{"formula": "Ta2O5", "sg": "Pmmn", "case": "+1.6% biaxial strain in the (100) plane", "xc": "DFT (PBEsol)", "cell volume per atom [Å³/atom]": 14.0, "experimental value": "unstrained Ta2O5 (Pmmm): volume = 12.73 Å³/atom (diffraction)"}
{"formula": "Cd4Zn2SeS3Te2", "sg": "C2", "case": "-4.5% biaxial strain in the (001) plane", "xc": "DFT (PBEsol)", "computed band gap [eV]": 0.58}
{"formula": "Cu2MnSnOSe3", "sg": "Cm", "xc": "r2SCAN meta-GGA", "min. optical phonon freq. at Γ (imag. as negative) [cm⁻¹]": 51.74}
{"formula": "ordered CdS₀.₂₅Te₀.₇₅", "sg": "R3m", "xc": "DFT-LDA", "remark": "doubtful: the gap is so narrow that the bands may be crossed or inverted", "computed band gap [eV]": 0.05}